At the PBEsol level, AlAsO4 (F-43m) shows a bulk modulus B_0 of 108 GPa. When AlAsO4 (trigonal, P3121) is measured, the bulk modulus is 36 GPa.
According to PBEsol, Zn2SnGePAs3 (No. 1) has a bulk modulus B_0 of 68 GPa.
According to PET-OMAD-S (machine-learned potential), Pd3In (No. 25) has a bulk modulus B_0 of 160 GPa.
At the PBEsol level, CsZnI3 (No. 36) shows a bulk modulus B_0 of 7 GPa.
At the PET-MAD-S 1.6 (machine-learned potential) level, LiBiH6 (No. 149) shows a bulk modulus B_0 of 20 GPa.
According to PBEsol, Nb4CuSn (No. 97) has a bulk modulus B_0 of 177 GPa.
At the r2SCAN level, LaCoGa5 (No. 123) shows a bulk modulus B_0 of 85 GPa.
At the PBEsol level, CdCo3Al2 (No. 123) shows a bulk modulus B_0 of 173 GPa.
At the PET-OMat-S (machine-learned potential) level, Pt3Cd (No. 187) shows a bulk modulus B_0 of 185 GPa.
According to MACE-MPA-0 (machine-learned potential), MgIrPtZn (No. 216) has a bulk modulus B_0 of 162 GPa.
At the HSE06 level, Ru3AgNi2 (No. 156) (remark: doubtful) shows a bulk modulus B_0 of 198 GPa.
At the PET-OMat-S (machine-learned potential) level, K2YBiTe4 (No. 10) shows a bulk modulus B_0 of 26 GPa.
According to r2SCAN, LiNbO3-type magnesium titanium trioxide (No. 161) has a bulk modulus B_0 of 180 GPa. In the lab, MgTiO3 (R-3) shows a bulk modulus of 161 GPa (single crystal, high-pressure single-crystal X-ray diffraction).
At the LDA level, PtAlSn (F-43m) shows a bulk modulus B_0 of 134 GPa.
According to MACE-MPA-0 (machine-learned potential), BaSr3Au2O4I2 (Cm) has a bulk modulus B_0 of 40 GPa.
According to PET-OMat-S (machine-learned potential), MoIr2Ga (No. 123) has a bulk modulus B_0 of 252 GPa.